Sr₂MnFeO₆ (space group P4/mmm, No. 123) was studied in PBE+D2, where its DOS within ~0.2 eV of EF equals 0.247 states/eV per atom, its spin polarization near EF equals 32.58 % and its highest spin magnetic moment among all atomic sites equals 2.790 Bohr magnetons.
Ga₆As₅Sb (space group Cm, No. 8) was studied in GFN1-xTB (tight binding), where its Debye temperature from elastic constants equals 267.4 K.
Within GGA-PBE, In₂GaAlO₆ (space group Cm, No. 8) (+1.2% axial strain in the [100] direction) is found to have an E_strained − E_unstrained of 0.433 meV/atom and a σ (uniaxial, tension positive) of 1.107 GPa.
RuIrSi₄ (space group P4/mmm, No. 123) was studied in AM05, where its formation enthalpy equals -0.4 eV/atom.
Mn₂Ni₄PbGa (space group R3̄m, No. 166) was studied in MACE-MPA-0 (machine-learned potential), where its formation enthalpy equals -0.1 eV/atom.
Within GGA-PBE, ordered ZnTe₀.₂₅Se₀.₇₅ (space group P4̄3m, No. 215) (under 8 GPa pressure) is found to have a lattice constant a of 5.629 Å, a crystallographic density Dx of 5.829 g/cc, a mean nearest-neighbor separation of 2.423 Å, a minimum distance from Te to its nearest neighbors of 2.529 Å, a longest Te–neighbour distance in the first coordination sphere of 2.529 Å and a relative volume change of -10.98 %.
WSiC2 (space group P3m1) (-0.75% biaxial strain in the (0001) plane) was studied in GGA-PBEsol, where its mean atomic volume equals 11 Å³/atom.
Within r²SCAN+rVV10, TiCrN₂ (space group P4/mmm, No. 123) (+1.2% equibiaxial strain in (110)) is found to have a DOS within ~0.2 eV of EF of 0.297 states/eV per atom, a Fermi velocity averaged over the Fermi surface of 6.129 10⁵ m/s, a spin polarization near EF of -20.12 % and a highest spin magnetic moment among all atomic sites of 2.609 Bohr magnetons.
Within PBE+U, TlInV₄O₉ (space group C2/m, No. 12) is found to have a highest spin magnetic moment among all atomic sites of 1.100 Bohr magnetons.
Within GGA-PBE, Sr₂CaMoO₆ (space group Fm3̄m, No. 225) is found to have a K0 of 116 GPa.
ordered In₀.₅Ga₀.₅P (space group P3m1, No. 156) was studied in GGA-PBE, where its calculated minimum direct band gap equals 0.727 eV. Experimentally, In0.5Ga0.5P (alloy, F-43m) has a band gap of 1.9 eV (298 K, direct, disordered, lattice-matched to GaAs, spectroscopic ellipsometry).
Within PET-OMAD-S (machine-learned potential), ZrO₂ (zirconia) (space group Pbcn, No. 60) (remark: doubtful: it relaxed to a cell whose proportions differ from the given one's by over 8%) is found to have a mean atomic volume of 11 Å³/atom. Measurements on ZrO2 (P21/c) find a volume of 11.88 Å³/atom (diffraction).